Computed values

| crystal | symmetry | system | theory | remark | result | measured |
|---|---|---|---|---|---|---|
| sodium trifluoroberyllate | #9 | - | r2SCAN+rVV10 | - | mean atomic volume 13.2 Å3/atom | - |
| YKSi | #129 | - | DFT-HSE06 | - | calculated VBM–CBM gap 1.07 eV | - |
| columbite-type magnesium metaniobate | - | - | DFT-HSE06 | - | calculated minimum direct band gap 5.30 eV; ρ 5.00 g/cc; decomposition energy ΔEd (compound minus competing phases) -43 meV/atom | optical gap 4.2 eV (single crystal, 15 K, optical absorption edge), density 4.99 g/cm³ (magnocolumbite) |
| HfZrO4 | P21/c | - | DFT-r2SCAN | without LO-TO splitting | ω_max(Γ) 785 cm-1 | - |
| NiLuSi2P | #65 | no spin | DFT-r2SCAN | - | formation enthalpy -0.74 eV/atom | - |
| Ta4FeP | P4/mcc | - | DFT-PBEsol | - | mean atomic volume 15.3 Å3/atom | - |
| AuNa2 | #140 | - | DFT-PBEsol | - | net magnetization 0.00 Bohr magnetons per atom | - |
| WNbCN | #25 | - | DFT-r2SCAN | - | formation enthalpy -0.70 eV/atom | - |
| CuBaSi | #187 | - | DFT-PBEsol | - | logarithmic average phonon frequency ω_log 12.8 meV; λL (clean limit) 57 nm; superconducting coherence length in the clean limit 303 nm; superconducting gap anisotropy on the Fermi surface 75 %; product λ⟨ω²⟩ of EPC constant and mean square phonon frequency 148 meV² | - |
| MoV2O8 | #8 | - | DFT-r2SCAN | - | mean atomic volume 13.2 Å3/atom | MoV2O8 (Cmm2): volume 13.18 Å³/atom (diffraction) |
| TlGeI2Cl | Cm | - | r2SCAN with spin-orbit coupling | - | CBM Rashba splitting parameter calculated with r²SCAN 1.75 eV Å; proportion of conduction band edge spin polarization along one axis, r2SCAN meta-GGA 99 %; r2SCAN overall share of conduction-band-edge spins along a single axis 96 %; r2SCAN VBM valley splitting 0.000 meV | - |
| MoW2Rb6O12 | #12 | - | DFT-r2SCAN | without LO-TO splitting | ω_max(Γ) 937 cm-1 | - |
| BeLiKH4 | #173 | - | DFT-r2SCAN | - | optical permittivity ε_opt 2.62; wavenumber of the lowest optical phonon at the Γ point 96 cm-1; highest zone-centre vibrational frequency including the LO shift 1763 cm-1 | - |
| Nb2Lu4O11 | #155 | - | DFT-r2SCAN | - | formation enthalpy -3.40 eV/atom | - |
| NiAs-type PbPt | - | - | DFT-PBEsol | - | electron-phonon resistivity at 300 K along the direction of highest conductivity 12.85 uOhm cm; resistivity anisotropy ρ_max/ρ_min 2.11; phonon-limited electrical resistivity at 77 K from the Ziman formula 3.51 uOhm cm; phonon-limited (1/ρ)(dρ/dT) at T = 300 K 0.34 % per K; Drude transport lifetime τtr at T = 300 K 6.9 fs; unscreened plasma energy ħω_p calculated with the PBEsol functional 6.75 eV | - |
| Au3Lu2K | #123 | - | DFT-PBEsol | - | electron-phonon resistivity at 300 K along the direction of highest conductivity 27.88 uOhm cm; resistivity anisotropy ρ_max/ρ_min 3.88; phonon-limited electrical resistivity at 77 K from the Ziman formula 8.59 uOhm cm; phonon-limited (1/ρ)(dρ/dT) at T = 300 K 0.34 % per K; Drude transport lifetime τtr at T = 300 K 7.8 fs; unscreened plasma energy ħω_p calculated with the PBEsol functional 4.11 eV | - |
| PtKO3 | #221 | - | DFT-r2SCAN | - | mean atomic volume 12.5 Å3/atom | - |
| FeCoAs | P-62m | - | DFT-r2SCAN | - | formation enthalpy -0.03 eV/atom | - |
| Ni3Cs2Se4 | #69 | - | r2SCAN+rVV10 | - | ρ 5.37 g/cc; decomposition energy ΔEd (compound minus competing phases) -57 meV/atom; atomization energy per atom 3.79 eV/atom | - |
| CoYbH3 | #221 | - | DFT-r2SCAN | - | mean atomic volume 8.6 Å3/atom | - |
| lucabindiite (KAs4O6Cl) | - | - | r2SCAN+rVV10 | - | wavenumber of the lowest optical phonon at the Γ point 24 cm-1; highest zone-centre vibrational frequency including the LO shift 820 cm-1; smallest eigenvalue of the total (electronic + ionic) static dielectric tensor 9.99 | - |
| Al2Pd2Ca | #139 | - | DFT-r2SCAN | - | formation enthalpy -0.74 eV/atom | - |
| SnRh | #194 | - | DFT-PBEsol | - | net magnetization 0.00 Bohr magnetons per atom | - |
| RbBiO2 | C2/c | - | DFT-HSE06 | without LO-TO splitting | ω_max(Γ) 575 cm-1 | - |
| NaW2N2F7 | Cm | - | DFT-r2SCAN | - | net magnetization 0.00 Bohr magnetons per atom | - |
| barium chloride hydroxide | #186 | - | r2SCAN+rVV10 | - | dh 0.2 pC/N; lowest principal piezoelectric d coefficient (E ∥ polar axis) -1.7 pC/N; maximum shear piezoelectric coefficient 31.5 pC/N | - |
| Li2PdAl | F-43m | - | DFT-r2SCAN | - | ρ 4.38 g/cc; decomposition energy ΔEd (compound minus competing phases) 2 meV/atom; atomization energy per atom 3.23 eV/atom; total DOS at the Fermi energy 0.35 per eV per atom | - |
| Al3Li2O4N | #36 | - | DFT-r2SCAN | - | 1/α at 30.4 nm (TDDFT) 28.0 nm; 1/α at 58.4 nm (TDDFT) 8.1 nm; TDDFT reflectance at 30.4 nm 0.70 %; TDDFT reflectance at 58.4 nm 20.8 % | - |
| lanthanum orthoniobate | #36 | - | DD-r2SCANH with spin-orbit coupling | - | calculated VBM–CBM gap 5.07 eV | LaNbO4 (monoclinic fergusonite, C2/c): band gap 4.35 eV (powder, UV-vis diffuse reflectance) |
| ZnMgP2 | #123 | - | DFT-r2SCAN | - | width of the hyperbolic energy window 0.00 eV; C*ab 28; L* 81; a* 6; b* color value (+ yellow, − blue) 28; minimum plasma frequency over polarization directions 6.22 eV | - |
| Bi2Ba2O2Se3 | #12 | - | DFT-r2SCAN | - | formation enthalpy -1.71 eV/atom | - |
| tetradymite-type Sb2Te2Se | #166 | - | r2SCAN with spin-orbit coupling | - | signed inversion gap at the r2SCAN level (positive if normal, negative if inverted) -0.07 eV | - |